Computed values

According to rev-vdW-DF2, Ge2As2Te5 (space group P-3m1) (P-3m1 order with 29% unlike pairs) has an atomic volume of 27.6 Å³ per atom.
According to PBEsol, Co3Ni3Sb2 (space group P4mm) has an atomic volume of 12.3 Å³ per atom.
According to PBE, NaDyS2 (sodium dysprosium sulfide) (space group R-3m) has an atomic volume of 23.0 Å³ per atom.
In the lab, KLuS2 (R-3m) shows a volume of 24.61 Å³/atom (301 K, diffraction). According to PET-MAD-S 1.6 (machine-learned potential), KLuS2 (potassium lutetium sulfide) (space group R-3m) has an atomic volume of 24.5 Å³ per atom.
At the PBE level, monoclinic AlGaO3 shows an atomic volume of 9.7 Å³ per atom.
Experiment gives Rb2NiF6 (Fm-3m) a volume of 16.83 Å³/atom (diffraction). According to PBEsol, Rb2NiF6 (space group Fm-3m) has an atomic volume of 16.4 Å³ per atom.
At the PBEsol level, Cs3NiCl5 (space group I4/mcm) shows an atomic volume of 33.2 Å³ per atom.
At the r²SCAN+rVV10 level, CdSnO2 (cadmium tin oxide) (space group P4mm) (at 1 GPa) shows an atomic volume of 16.2 Å³ per atom.
According to r²SCAN, Pb3Cd3S2Se4 (space group P4mm) (-1.6% biaxial strain in the (110) plane) has an atomic volume of 25.0 Å³ per atom.
According to PBEsol, TiHfCN (space group R3m) has an atomic volume of 10.7 Å³ per atom.
According to MACE-MPA-0 (machine-learned potential), In3GaAs4 (indium gallium arsenide) (space group P-43m) (+0.8% uniaxial strain along [111]) has an atomic volume of 28.3 Å³ per atom.
Experimentally, PtAl2 (Fm-3m) has a volume of 17.20 Å³/atom (diffraction). At the PBE level, PtAl2 (platinum dialuminide) (space group I4/mmm) shows an atomic volume of 15.3 Å³ per atom.
According to LDA, SnGe (tin germanide) (space group P6_3mc) (+1.2% uniaxial strain along [0001]) has an atomic volume of 27.4 Å³ per atom.
In the lab, Hf2Au (I4/mmm) shows a volume of 20.19 Å³/atom (diffraction). At the r²SCAN level, Hf2Au (space group I4/mmm) shows an atomic volume of 20.2 Å³ per atom.
Experimentally, Be (P63/mmc) at ambient pressure has a volume of 8.11 Å³/atom (diffraction). At the PBEsol level, Be (beryllium) (space group P6_3/mmc) (at 12 GPa) shows an atomic volume of 7.2 Å³ per atom.
In experiments on K2SnCl6 (Fm-3m), the volume is 27.64 Å³/atom (diffraction). According to PBEsol, cubic potassium hexachlorostannate(IV) has an atomic volume of 27.1 Å³ per atom.